r2SCAN predicts that F₈MgY₂ (#12) has an energy of formation of -4.27 eV/atom. HSE06 gives HfO₂S₂Zr (#160) a calculated band gap of 3.28 eV. r²SCAN+rVV10 gives AuLa₂ (#62) a volume of 29.9 Å³/atom. HSEsol gives Cs4Sb2I3Cl9 (Amm2) a net moment of 0.00 μB/atom. r2SCAN predicts that Ca2CrReO6 (P21/c) has a largest atomic moment of 2.24 μB, a magnetisation of 0.10 T, a size of the spin polarisation at Fermi level of 100 % and a lead of parallel spins over the best other order of -107 meV per magnetic atom. HSEsol predicts that BaF₆Pb₂ (#139) has a volume of 17.6 Å³/atom. r2SCAN gives B₂Mg₃N₄ (#68) an energy of formation of -1.08 eV/atom. r2SCAN gives NdMnPt3B (P6/mmm) a density of 13.44 g/cm³ and a states at Fermi level of 0.314 per eV per atom. PBE gives Cu₃Ti₂ (#129) a calculated band gap of 0.00 eV. PBE gives Np3Ru2Bi (P4/mmm) a largest atomic moment of 4.34 μB, a magnetisation of 0.98 T, a size of the spin polarisation at Fermi level of 78 % and a lead of parallel spins over the best other order of 5 meV per magnetic atom. PBE predicts that IrMoSi (#62) has a shear modulus of 99 GPa and a Young's modulus of 264 GPa. When MnSeO3 (Pnma) is measured, the volume is 12.33 Å³/atom (diffraction). r2SCAN predicts that MnSeO3 (Pnma) has a volume of 12.3 Å³/atom. PBE predicts that ZrTi2N3I3 (Pmmn) has an energy of formation of -1.23 eV/atom. r²SCAN+U gives Fe₃O₄ (#36) a calculated band gap of 0.61 eV. r2SCAN gives C₂N₂NiZn (#156) an energy of formation of 0.37 eV/atom. r²SCAN+U+rVV10 predicts that Ni₃O₄ (#74) has an energy of formation of -1.00 eV/atom.